r²SCAN run on CaO in P63/mmc finished: rigidity modulus = 69 GPa, Young's modulus (Y) = 171 GPa [experimental value: CaO (Fm-3m): Young's modulus = 200 GPa (ceramic); CaO (rock salt, Fm-3m): shear modulus = 81.4 GPa (298 K, Hill average of single-crystal constants, ultrasonic pulse)]
r²SCAN run on MnCo4Sn in F-43m finished: mass per unit volume = 8.61 g/cm³, E_coh = 4.21 eV atom⁻¹, DOS at the Fermi level = 1.042 per eV per atom
r²SCAN+rVV10 run on GdAg8Hg15ZnB7Se32 in P1 finished: rigidity modulus = 12 GPa, Young's modulus (Y) = 34 GPa
RPBE run on (001) MoSi2-type FeAl2 surface in I4/mmm, slab: large finished: H adsorption energy (RPBE) = -0.52 eV
r²SCAN+rVV10 run on (001) AlTi4Ge2AsO16 surface in Pmma finished: semi-local DFT ionization potential (IP) = 7.92 eV, electron affinity χ from a semilocal functional = 6.28 eV
HSE run on GaTaO4 in I41md finished: calculated band gap = 4.07 eV [experimental value: GaTaO4 (P2/c): band gap = 4.61 eV (powder, diffuse reflectance)]
r²SCAN+U run on monoclinic double perovskite Sr2CoWO6 finished: bulk modulus K = 149 GPa
r²SCAN run on FeAl6 in Cmcm finished: mass per unit volume = 3.53 g/cm³, energy relative to competing phases = 5 meV atom⁻¹, E_coh = 3.88 eV atom⁻¹, DOS at the Fermi level = 0.32 per eV per atom [experimental value: density = 3.45 g/cm³ (orthorhombic)]